DFT results

trigonal Pb₂NiF₆ (P3̄m1, No. 164) was studied in PBEsol, where its mean atomic volume equals 13.0 A^3/atom.

Within PET-OMat-S (machine-learned potential), orthorhombic Co₃Ni₃GeSi₅ (Pmm2, No. 25) (-1.5% biaxial strain in the (001) plane) is found to have a mean atomic volume of 11.5 A^3/atom.

orthorhombic Pd₂FeCo (Imm2, No. 44) was studied in PBEsol (remark: without LO-TO splitting), where its highest phonon wavenumber at q = 0 (without LO–TO splitting) equals 287 cm⁻¹.

Within AM05, rhombohedral LiScTi₂O₆ (R3, No. 146) is found to have a computed band gap of 3.29 eV.

orthorhombic MgHfTiO₅ (Cmc2₁, No. 36) (+2.4% biaxial strain in the (001) plane) was studied in r2SCAN (remark: doubtful), where its average electron effective mass equals 3.26 m0.

monoclinic InZnI₃ (C2/m, No. 12) was studied in r²SCAN+rVV10, where its hole eff. mass (directional harmonic avg.) equals 0.720 m0.

Within AK13, tetragonal CsAuSe₂ (P4/mbm, No. 127) (at 1.5 GPa) is found to have an average electron effective mass of 0.81 m0.

Within PET-OMAD-S (machine-learned potential), trigonal Ga₈P₄As₃Sb (P3m1, No. 156) (+1% uniaxial strain along [11-20]) is found to have a total energy per atom referenced to zero strain of 0.633 meV/atom and a uniaxial tensile stress (negative in compression) of 0.920 GPa.

orthorhombic silver thioarsenate (Pmn2₁, No. 31) (+2% biaxial strain in the (100) plane) was studied in TASK, where its computed band gap equals 1.37 eV.

Within HSE06, rhombohedral BeZn₅S₄Te₂ (R3, No. 146) is found to have a D_calc of 4.606 g/cm^3, a ⟨d_NN⟩ of 2.345 angstrom, an a of 6.815 angstrom, a c-axis length of 19.34 angstrom and a ⟨d_NN⟩ (Be site, 4-fold coordination) of 2.229 angstrom.

Ca2PdAu3Cd2 (P3m1) was studied in r2SCAN, where its heat of formation equals -0.63 eV per atom.

Within r2SCAN, monoclinic NbW₂Mo₈ (C2/m, No. 12) (-1.6% biaxial strain in the (010) plane) is found to have a maximum distance from Nb to its first-shell neighbors of 2.748 angstrom and a strain component in the direction normal to (010) of 1.075 %.

GeSe2 (I-42d) (+0.8% biaxial strain in the (001) plane) was studied in rVV10 (remark: doubtful: it relaxed to a cell whose proportions differ from the given one's by over 8%), where its computed minimum direct band gap equals 1.154 eV. In experiments on unstrained GeSe2 (P21/c), the band gap is 2.74 eV (at an unstated temperature).

monoclinic lutetium pyrosilicate (C2/m, No. 12) (+2.25% shear strain between [001] and [010]) was studied in HSE06 (remark: doubtful), where its hole eff. mass (directional harmonic avg.) equals 2.518 m0.

Within r2SCAN, Sc3NiGa2Al3 (P-62m) is found to have a density of states within about 0.2 eV of the Fermi energy of 0.277 states/eV per atom.

orthorhombic Sc₄PSeS₂ (Cmmm, No. 65) was studied in PBEsol, where its density of states within about 0.4 eV of the Fermi energy equals 0.440 states/eV per atom and its ΔE vs. P2/m order equals -7.461 meV/atom.

Within HSE06, rhombohedral MgCdHg₂Te₄ (R3m, No. 160) is found to have a mean atomic volume of 34.9 A^3/atom.

Within PET-MAD-S 1.6 (machine-learned potential), monoclinic La₂Pd₂Cu (C2/m, No. 12) is found to have a bulk modulus B of 40 GPa.

Within vdW-DF2, ZrCdAl2 (P4/mmm) is found to have a bulk modulus B of 80 GPa.

Within PET-OMAD-S (machine-learned potential), orthorhombic HfTi₂N₂ (Immm, No. 71) is found to have a min. optical phonon freq. at Γ (imag. as negative) of 161.2 cm⁻¹.

Within WC, cubic Au₂Si (Fm3̄m, No. 225) is found to have a density of states within about 0.2 eV of the Fermi energy of 0.367 states/eV per atom and an average electron speed at the Fermi level of 11.43 10⁵ m/s.

Within MS2, tetragonal ordered Hf₀.₅Zr₀.₅O₂ (I4₁/a, No. 88) is found to have a mean atomic volume of 11.1 A^3/atom.

orthorhombic TiBr₂I₂ (Cmmm, No. 65) (+1.8% shear strain between [001] and [100]) was studied in r²SCAN+D3(BJ), where its hole eff. mass (directional harmonic avg.) equals 1.239 m0, its total energy per atom referenced to zero strain equals 0.236 meV/atom and its σ_shear equals 0.124 GPa.

Within HSE06, tetragonal Pb₄Bi₂O (I4/mmm, No. 139) is found to have a computed band gap of 0.00 eV.